First-principles data

KCu4AsS4 [P21, #4], on the r2SCAN structure; r²SCAN0; calculated band gap 3.09 eV
Ba3MgSb2O9 [P63/mmc]; HSE06 hybrid DFT; calculated band gap 4.93 eV
CsSbSe2 [P21/c, #14], on the r2SCAN+rVV10 structure; r²SCANh; calculated band gap 2.03 eV
CrBr3 (chromic bromide) [R-3, #148]; r²SCANh; calculated band gap 2.97 eV [lab value: optical gap 1.68 eV (4.2 K, optical absorption)]
Tl4PbTe3 [I4/mcm, #140]; vdW-DF-cx; calculated band gap 0.00 eV [lab value: band gap 0.19 eV (tetragonal, single crystal, ellipsometry / UV-vis diffuse reflectance)]
half-Heusler HfPdSn; PBE0; calculated band gap 1.19 eV
Rb2In2(Te4O10)(TeO3)2 [P-1, #2], on the r2SCAN structure; HSE06 hybrid DFT; calculated band gap 4.31 eV
antifluorite dipotassium selenide, on the r2SCAN+rVV10 structure; QSGW; calculated band gap 5.13 eV
tetragonal BiOCl [P4/nmm], on the r2SCAN+rVV10 structure; r²SCAN0; calculated band gap 4.57 eV [lab value: band gap 3.4 eV (matlockite (PbFCl type), approximate)]
Cs2HgSn3Se8 [P212121], on the r2SCAN+rVV10 structure; B3LYP (remark: it relaxed far from the starting structure); calculated band gap 2.16 eV [lab value: band gap 1.96 eV (orthorhombic)]
Tl2Hg3Se4 [C2/c, #15], on the r2SCAN+rVV10 structure; DD-r²SCANH with spin-orbit coupling; calculated band gap 1.84 eV [lab value: optical gap 1.57 eV (at an unstated temperature)]
CaSiN2 (calcium silicon nitride) [Pbca, #61]; vdW-DF-cx; calculated band gap 3.58 eV [lab value: optical gap 4.16 eV (orthorhombic, powder, diffuse reflection spectrum)]